Calculated properties

formula; symmetry; case; theory; remark; result; experimental value
CoGa3; P42/mnm; -; B3LYP; -; net magnetic moment μ 0.0 μ_B/atom; -
magnesium tetraboride; Pnma, orthorhombic; -; DFT-HSE06; -; formation energy -0.2 eV atom⁻¹; formation enthalpy -105.1 kJ/mol (298 K)
Yb2Ni12P7; P-6, hexagonal; -; DFT-r2SCAN; -; site-resolved spin magnetic moment of Ni 0.00 μ_B; -
full-Heusler Ru2VGe; -; -; vdW-DF3-opt2; -; volume per atom 13 Å³/atom; -
Rb3Ta2AsS11; Cc, monoclinic; -; MS2; -; formation energy -0.9 eV atom⁻¹; -
potassium iodide; Fm-3m, cubic; -; r²SCAN+D3; -; high-frequency dielectric constant 2.77; electronic permittivity 2.62 (square of refractive index)
rhombohedral gallium(III) fluoride; -; on the r2SCAN structure; QSGW; -; theoretical E_gap 12.5 eV; band gap 9.6 eV (rhombohedral)
Li2Mo2O5(SeO3)2; Pmn2_1, orthorhombic; on the r2SCAN structure; DFT-HSE06; -; theoretical minimum vertical gap between the valence and conduction bands 3.74 eV; -
caesium triborate; P2_12_12_1, orthorhombic; -; DFT-HSE06; -; theoretical E_gap 7.0 eV; optical gap 7.42 eV (absorption edge)
perovskite gadolinium manganite; -; -; DFT-PBEsol; -; formation energy -2.7 eV atom⁻¹; -
B2 MgAg; Pm-3m, cubic; -; optB88-vdW; -; "elastic stiffness constant C33 85.0 GPa; elastic stiffness constant C44 46.8 GPa; elastic stiffness constant C66 46.8 GPa"; C44 47.55 GPa (single crystal, 300 K, ultrasonic pulse-echo)
CeCoIn5; P4/mmm; -; revPBE; -; "a 4.682 Å; unit-cell parameter c 7.624 Å"; a = 4.613, c = 7.551 Å (time-of-flight neutron powder diffraction)
dipotassium trimolybdate; C2/c, monoclinic; -; revPBE; "it relaxed far from the starting structure; of the electrons alone, at long wavelengths"; "refractive index 1.68; optical birefringence 0.104"; -
Ba3Er2P4S16; Pbcn; -; PBE+D3; -; "a 18.931 Å; cell length b 10.171 Å; unit-cell parameter c 12.491 Å"; a = 19.078, b = 10.241, c = 12.568 Å (293 K, diffraction, on the paper's own axes)
hematite (iron sesquioxide); -; -; PBE+U; -; volume per atom 10 Å³/atom; volume 10.04 Å³/atom (diffraction)
LaPO4; P21/c; -; optB86b-vdW; -; formation energy -3.2 eV atom⁻¹; formation enthalpy -1912.5 kJ/mol (monoclinic, 298 K)